Computed values

1. Pt in Fm-3m: r²SCAN electrical resistivity at 300 K 10 μΩ·cm [measured: resistivity = 10.5 μΩ cm (polycrystal, 293 K, handbook value)]
2. Ru7Ir in Cmm2: PBEsol electrical resistivity at 300 K 7 μΩ·cm
3. IrPt in R-3m: PBEsol electrical resistivity at 300 K 8 μΩ·cm
4. Pt2CuAl in I4/mmm: r²SCAN electrical resistivity at 300 K 4 μΩ·cm
5. Sr2Al3Zn in R-3m: PBEsol electrical resistivity at 300 K 21 μΩ·cm
6. ordered Hf0.5Zr0.5B2 in Pmmm, superlattice period 1 + 1: PBEsol electrical resistivity at 300 K 5 μΩ·cm
7. Ir2RhZn in Pmm2: PBEsol electrical resistivity at 300 K 16 μΩ·cm
8. LaNi2Sn in R-3m: r²SCAN electrical resistivity at 300 K 32 μΩ·cm
9. CaScTaIr2 in I-4m2: r²SCAN electrical resistivity at 300 K 57 μΩ·cm
10. CaAg5Ga in I-4m2: PBEsol electrical resistivity at 300 K 18 μΩ·cm
11. CuNi2Si in I4/mcm, with the lattice vectors of PtNi2Si: r²SCAN electrical resistivity at 300 K 18 μΩ·cm
12. AgAl7 in P2/m: r²SCAN electrical resistivity at 300 K 6 μΩ·cm
13. HfZr3P2 in I4mm: PBEsol electrical resistivity at 300 K 32 μΩ·cm
14. Zr2TiZn in P42/mmc, on the lattice of Zr2TiAu: PBEsol electrical resistivity at 300 K 47 μΩ·cm
15. ordered Sr0.5Ca0.5Ag in P4/mmm: r²SCAN electrical resistivity at 300 K 15 μΩ·cm
16. SrMg2Y in P4/mmm: PBEsol electrical resistivity at 300 K 66 μΩ·cm
17. Nb6ReAl in Pm-3: PBEsol electrical resistivity at 300 K 41 μΩ·cm
18. RhCu in P4mm, on the lattice of PtCu: PBEsol electrical resistivity at 300 K 20 μΩ·cm
19. Mg2Cu2Al in Immm, on the lattice of Mg2Pd2Al: r²SCAN electrical resistivity at 300 K 9 μΩ·cm
20. Sr2NaLaIr in P4/mmm, with the lattice vectors of Sr2CaLaIr: PBEsol electrical resistivity at 300 K 36 μΩ·cm
21. MoRu5 in P-62m: r²SCAN electrical resistivity at 300 K 15 μΩ·cm
22. TiAuAl in I4mm: r²SCAN electrical resistivity at 300 K 19 μΩ·cm
23. TiNbMoAl in P4mm: r²SCAN electrical resistivity at 300 K 30 μΩ·cm
24. ordered Mg0.5Zn0.5Ti in P4mm: r²SCAN (remark: doubtful) electrical resistivity at 300 K 59 μΩ·cm
25. IrCu3 in I4/mmm: PBEsol electrical resistivity at 300 K 18 μΩ·cm
26. Ti6Si2As in P-62m: r²SCAN electrical resistivity at 300 K 31 μΩ·cm